Calculated properties

formula & symmetry & case & functional & remark & result & observed \\
\hline
NaHgBiBr3Cl3 & P1 & - & r²SCAN & doubtful: two programs disagree under PBEsol & calculated band gap 3.2 eV & - \\
CuO & F4̄3m, #216 & +2.4% uniaxial strain along [110] & PBEsol & without LO-TO splitting & highest zone-center phonon 327 cm⁻¹ & unstrained CuO (monoclinic tenorite, C2/c): highest zone-centre phonon = 633.5 cm⁻¹ (powder, in situ Raman) \\
Hf₃Ti₃Mo₂Ga₄ & C2/m, #12 & - & BEEF-vdW & - & formation energy -0.4 eV per atom & - \\
Hf3Pd & P4/mmm & - & HSE12s & - & density of states within about 0.2 eV of the Fermi level 0.922 states/eV per atom; mean Fermi velocity 3.139 10⁵ m/s; shear modulus (Hill average) 46.77 GPa; Young's modulus (Hill average) 124.3 GPa; elastic constant C11 203.5 GPa; elastic constant C12 61.94 GPa & - \\